Simulation summary

We ran HSE on NbIr3 [Pm-3m] and found that its V/N is 15 Å³/atom. Experiment gives it a volume of 14.75 Å³/atom (diffraction).

We ran GGA-PBEsol on Ag_{Cd} in Cu2CdGeS3Se [#8] (1 in 4) and found that its theoretical widest DOS gap near the Fermi level E_F is 0.280 eV and its theoretical ε(lowest unoccupied) − ε(highest occupied) is 0.000 eV.

We ran EAM (force field) on the Ti-Cu-Al compound TiCu2Al [#194] and found that its min. optical phonon freq. at Γ (imag. as negative) is 71.62 cm⁻¹.

We ran GGA-PBEsol on a (110)-cut slab of Sc-Ti-Co compound ScTiCo2 (about 8 Å thick) and found that its net magnetization is 0.0 Bohr magnetons per atom.

We ran rVV10 on the tin platinum selenide SnPt4Se10 [#164] and found that its second-order elastic constant C33 is 38.70 GPa, its second-order elastic constant C44 is 17.72 GPa and its ν_H is 0.283.

When Si substituting for Ti in Sn2TiO4 [P42/mbc] (1 in 4) is calculated with HSE, the substitutional energy is 2.1 eV.

When Pt substituting for Ag (site 4 of 5) in Ag5Al7 [Pm] (1 in 10) is calculated with AM05, the density of electronic states g(E) within roughly 0.4 eV on either side of the Fermi level is 0.318 states/eV per atom.

When a (11-20) slab of PbRuTeO6 [#149] (10.5 Å film) is calculated with HLE16, the net magnetization is 0.2 Bohr magnetons per atom.

When Sn_{In} (site 2 of 5) in In5GaAs2Sb4 [#8] (1 in 15) is calculated with r²SCAN (remark: doubtful), the substitutional energy is 0.9 eV.

We ran GGA-PBEsol on neutral V_{Pd} in Pt3Pd3GeSi2 [#143] (27-atom cell, from the pure elements) and found that its defect formation energy is 1.2 eV.

We ran LDA on Sc substituting for Mo in alpha-MoB2 [P6/mmm] (1 in 8) (remark: doubtful: it includes the strain energy of another functional's geometry) and found that its substitutional energy is -3.0 eV.

When a neutral P-on-Ga antisite (site 1 of 3) in In4Ga3P3As4 [Cm] (42-atom cell) is calculated with GGA-PBEsol (remark: doubtful: it relaxed to a cell whose proportions differ from the given one's by over 8%), the cell spin magnetic moment is 0.222 μ_B and the max. atomic spin moment m_s is 0.038 μ_B.

We ran DD-r2SCANH on the calcium palladium oxide CaPdO3 [#63] and found that its theoretical E_g is 2.1 eV.

When Y5ScN6 [C2/m] is calculated with r²SCAN, the unit-cell edge length a is 5.923 angstrom, the b is 10.26 angstrom and the length of lattice vector c is 5.920 angstrom.

We ran PET-OMat-S (machine-learned potential) on a (101) slab of tetragonal MoO2 (5.2 Å film) and found that its surface energy γ is 1.3 J/m².

When the (11-20) surface of Cd5SSe3Te [R3m] (4.3 Å film) is calculated with HSE, the surface energy γ is 0.2 J/m².